DFT results

We ran revPBE+D3 on DyCuGe (P6₃mc) and found that its mean atomic volume is 17.9 Å^3/atom.
When Heusler Rh₂MnGe (Fm-3m) is calculated with vdW-DF3-opt2, the mean atomic volume is 13.6 Å^3/atom.
When Tl₂CeP₂S₇ (P2₁/c) is calculated with SCAN, the mean atomic volume is 26.0 Å^3/atom. In experiments on Tl2CeP2S7 (P21/c), the volume is 25.06 Å³/atom (175 K, diffraction).
We ran r2SCAN+D3 on Sr3Cr2O8 (R-3m) and found that its mean atomic volume is 13.7 Å^3/atom. In the lab, Sr3Cr2O8 (R-3m) shows a volume of 13.89 Å³/atom (diffraction).
When CdSb (Pbca) is calculated with PET-MAD (a learned potential that was trained on r2SCAN), at its own relaxed structure and not DFT's, the mean atomic volume is 29.3 Å^3/atom. As measured, it has a volume of 28.46 Å³/atom (diffraction).
When cubic Na₂S is calculated with PBE+D3, the mean atomic volume is 22.3 Å^3/atom. Experimentally, it has a volume of 23.39 Å³/atom (diffraction).
We ran PBEsol, at 300 K with vibrations, on the crystal relaxed again in that on Cr2AlC MAX phase (P63/mmc) and found that its mean atomic volume is 10.9 Å^3/atom.
When Ni₃B (Pnma) is calculated with vdW-DF2, the mean atomic volume is 10.2 Å^3/atom. When it is measured, the volume is 9.48 Å³/atom (293 K, diffraction).
We ran BEEF-vdW on Er₃Al₅O₁₂ garnet and found that its mean atomic volume is 11.0 Å^3/atom. In the lab, it shows a volume of 10.78 Å³/atom (293 K, diffraction).
When ilmenite-type CoTiO₃ is calculated with PBE0, the mean atomic volume is 10.3 Å^3/atom. Experimentally, it has a volume of 10.27 Å³/atom (diffraction).
When Mn₂ZnAs₂ (P-3m1) is calculated with vdW-DF3-opt2, the mean atomic volume is 17.4 Å^3/atom. Experimentally, it has a volume of 19.13 Å³/atom (diffraction).
When scheelite LiYF₄ is calculated with r2SCANh, the mean atomic volume is 11.8 Å^3/atom. As measured, it has a volume of 11.93 Å³/atom (diffraction).
We ran RPBE on AgVO₂(IO₃)₂ (Pccn) (remark: it relaxed far from the starting structure) and found that its mean atomic volume is 19.3 Å^3/atom.
We ran HSE06 on chalcopyrite LiGaTe₂ and found that its mean atomic volume is 30.0 Å^3/atom.
When orthorhombic perovskite SmScO₃ is calculated with LAK, the mean atomic volume is 13.0 Å^3/atom. Experiment gives it a volume of 12.70 Å³/atom (diffraction).
We ran optB88-vdW on HoPt3 (Pm-3m) and found that its mean atomic volume is 17.4 Å^3/atom. As measured, it has a volume of 16.78 Å³/atom (diffraction).
When EuCdGeSe₄ (Ama2) is calculated with BLYP, the mean atomic volume is 30.4 Å^3/atom.
When RbBiGeS₄ (P2₁/c) is calculated with PBEsol, the mean atomic volume is 26.8 Å^3/atom. Experimentally, it has a volume of 27.41 Å³/atom (153 K, diffraction).
When MnP-type RhGe is calculated with PET-OMATPES (a learned potential that was trained on r2SCAN), at its own relaxed structure and not DFT's, the mean atomic volume is 15.1 Å^3/atom. In the lab, it shows a volume of 15.01 Å³/atom (diffraction).
We ran PBEsol on γ′-Ni₃Al (Pm-3m) and found that its mean atomic volume is 10.9 Å^3/atom.
When beta-MnB is calculated with MS2, the mean atomic volume is 8.2 Å^3/atom. Experimentally, it has a volume of 8.58 Å³/atom (diffraction).
We ran PBEsol on LiBO₂ (P2₁/c) and found that its mean atomic volume is 9.4 Å^3/atom. When it is measured, the volume is 9.26 Å³/atom (diffraction).
When full-Heusler Rh₂MnSn is calculated with r2SCANh, the mean atomic volume is 15.2 Å^3/atom. As measured, it has a volume of 15.20 Å³/atom (diffraction).
When 2-MnP₄ (P-1) is calculated with MS2, the mean atomic volume is 14.5 Å^3/atom. Experimentally, MnP4 (P-1) has a volume of 14.61 Å³/atom (diffraction).
When Pb3Bi(PO4)3 (Cc) is calculated with rev-vdW-DF2, the mean atomic volume is 14.9 Å^3/atom.
When SmAlO₃ perovskite is calculated with HSE06+D3, the mean atomic volume is 10.1 Å^3/atom. In experiments on it, the volume is 10.46 Å³/atom (diffraction).
We ran BLYP on AlOCl (Pmmn) (remark: it relaxed far from the starting structure) and found that its mean atomic volume is 25.2 Å^3/atom. As measured, AlOCl (Pmmn) has a volume of 16.71 Å³/atom (diffraction).
When CoGa₃ (P4₂/mnm) is calculated with MS2, the mean atomic volume is 15.1 Å^3/atom. Measurements on CoGa3 (P42/mnm) find a volume of 15.64 Å³/atom (diffraction).
We ran rev-vdW-DF2 on yttrium gallium garnet (Y₃Ga₅O₁₂) and found that its mean atomic volume is 11.8 Å^3/atom. Experiment gives Y3Ga5O12 (Ia-3d) a volume of 11.55 Å³/atom (diffraction).
We ran RPBE on CsErZnTe₃ (Cmcm) and found that its mean atomic volume is 39.9 Å^3/atom. Experimentally, it has a volume of 35.01 Å³/atom (153 K, diffraction).
We ran PBE0 on OsGe2 (C2/m) and found that its mean atomic volume is 15.5 Å^3/atom.
We ran r2SCAN0 on Ba5(BO3)3F (Pnma) and found that its mean atomic volume is 16.0 Å^3/atom. Measurements on it find a volume of 16.12 Å³/atom (293 K, diffraction).